Simulation summary

compound; symmetry; system; observed; theory; remark; computed band gap [eV]
Cl2Pb; -; 2D form; -; DFT (PBE); -; 3.1
orthorhombic GeSe2Sn; Pmc2_1, no. 26; (001) biaxial strain, ε_∥ = +1%, ε_⊥ = 0; -; HSE06@PBE; -; 1.2
tetragonal GeMgO2; P4mm, no. 99; -; -; r2SCAN+rVV10; -; 1.7
cubic CsSnBr3; Pm-3m; +1% uniaxial strain along [110]; -; HSE06@PBE; -; 1.2
tetragonal NaO6YZr2; P4/mmm, no. 123; P = 4 GPa; -; HSE06@PBE; -; 4.5
cubic Br6K2ScTl; Fm-3m, no. 225; P = 8 GPa; -; DFT (PBEsol); -; 1.6
rhombohedral GaInN2; R-3m, no. 166; -; In0.5Ga0.5N (alloy, wurtzite, P63mc): band gap = 1.75 eV (film, 295 K, optical absorption); HSE06@PBE; -; 1.3
orthorhombic AlAs3Ga3Sb; Pmm2, no. 25; -; -; HSE06+D3(BJ)-ATM; -; 1.3
cubic CoFeNi6; Fm-3m, no. 225; -; -; DFT (PBEsol); -; 0.0
Bi5SbTe9; -; 2D form, in-plane strain: +0.5%, biaxial; -; PBEsol+D3(BJ); -; 0.9
tetragonal Ba2O9SrZr3; P4/mmm, no. 123; lattice parameters set to Ba2SrTi3O9 values; -; DFT (PBEsol); -; 3.3
Mo2SSe3; -; 2D form; -; DFT (PBE); -; 1.6
α-quartz GeO2; -; -; band gap = 6.6 eV (hexagonal, quartz type); DFT-LDA; -; 3.4
monoclinic AlInN4ScY; Cm, no. 8; -; -; rSCAN; -; 1.8
La2ScAlO6; P4/mmm; -; -; DFT (PBE); -; 3.0
trigonal C2Na2Pd; P-3m1, no. 164; (0001) in-plane biaxial strain of -1%; unstrained C2Na2Pd (P-3m1): smallest direct gap = 2.09 eV (powder, diffuse reflectance); HSE06@PBE; doubtful: the k-points may have missed a band edge, or a crossing of bands; 1.6
Ba2HgZnO4; P4/mmm; -; -; DFT (PBEsol); -; 0.0
rhombohedral Al3GaIn4Se12; R3, no. 146; -; -; r2SCAN+D3(BJ); -; 0.6
Mg2AsI; R3m; +3% uniaxial strain along [11-20], other dimensions held; -; GW (G0W0 from PBEsol); -; 1.5
monoclinic O2Si; C2/c, no. 15; uniaxial [100] strain of -2.25%, laterally clamped; unstrained O2Si (phase not stated): band gap = 8.8 eV (approximate value); GLLB-SC; -; 10.2
orthorhombic Nb3P4Ta; Pmm2, no. 25; -; -; PBEsol+SOC; -; 0.0
rhombohedral Cs2O; R-3m, no. 166; (0001) in-plane biaxial strain of -1%; unstrained Cs2O (R-3m): band gap = 1.65 eV (powder, 4.2 K, optical absorption); HSE06@PBE; -; 1.8
hexagonal LaZn5; P6/mmm, no. 191; (0001) biaxial strain, ε_∥ = -2.4%, ε_⊥ = 0; -; DFT (PBEsol); -; 0.0
orthorhombic GeO8Si3; Cmmm, no. 65; (010) in-plane biaxial strain of +3%; -; HSE06@PBE; -; 4.8
CPH6F; -; 2D form; -; r2SCAN meta-GGA; -; 4.9
hexagonal CaH4Sn; P-6m2, no. 187; -; -; DFT (PBEsol); -; 0.0
monoclinic GeNi3PtSi3; Pm, no. 6; (010) in-plane biaxial strain of +1%; -; DFT (PBEsol); -; 0.0
SrCaHf2O6; P4/mmm; at 3 GPa; -; HSE06@PBE; -; 5.6
cubic AsSiV6; Pm-3, no. 200; -; -; SCAN; -; 0.0
orthorhombic CGeSi2; Pmm2, no. 25; -; -; rev-vdW-DF2; -; 0.0
rhombohedral GaInO3; R-3, no. 148; P = 4 GPa; GaInO3 (β-Ga2O3 type, C2/m) at ambient pressure: band gap = 3.3 eV (approximate); DFT-LDA; -; 1.8
half-Heusler AsCoTi; -; P = 2.5 GPa; -; GW (G0W0 from PBE); -; 1.5